Calculated properties

PBE with independent particles and HSE06's gap, where absorption reaches 1 per μm run on HfTi2N3Br3 (space group #59), gap: HSE06, wavelength: 589, thickness: 500 finished: photon energy at which the absorption coefficient reaches 1 μm⁻¹ = 1.47 eV
PBE run on edgarite (FeNb3S6) (space group P6322) finished: ΔEf = -1.05 eV/atom
r2SCAN+U run on CuNiO2 (space group #5) finished: maximum spin polarization of the current over all directions = 0.0 %, maximal altermagnetic spin-splitting energy = 0.00 eV, average AM spin splitting = 0.000 eV, E(lowest non-altermagnetic order) − E(lowest altermagnetic order) = -2.1 meV per magnetic atom
r2SCAN run on TiMn3P2 (space group #31) finished: largest atom-resolved magnetic moment = 3.45 Bohr magnetons, saturation magnetic polarisation Js = 0.00 T, absolute spin polarisation at the Fermi level = 0.0 %, magnetic energy difference ΔE = E_other − EFM (lowest-energy other order) = -53.9 meV per magnetic atom
r2SCAN run on BaAl2Si2 (space group #139) finished: volume per atom = 23.1 Å^3/atom [measured: BaAl2Si2 (Pnma): volume 23.17 Å³/atom (90 K, diffraction)]
r2SCAN+U run on MnZrV2O8 (space group I-4m2) finished: volume per atom = 12.0 Å^3/atom
HSE06 run on Rb2MoO4 (space group P-421c) finished: theoretical energy gap = 6.13 eV
PBE run on Sm2MgPtO6 (space group #14) finished: crystallographic density Dx = 8.36 g/cm³, decomposition energy (negative if stable) = 1 meV per atom
r2SCAN run on V2CoB6 (space group #191) finished: ΔEf = -0.45 eV/atom
r2SCAN run on TmMg2Ir4B (space group #10) (remark: 4f moments left out) finished: net magnetic moment μ = 0.00 μB/atom
PBE run on Sr2GaSbO6 (space group #14) finished: net magnetic moment μ = 0.00 μB/atom
r2SCAN+rVV10 run on Pb5Hg2Br10 (space group Amm2) finished: net magnetic moment μ = 0.00 μB/atom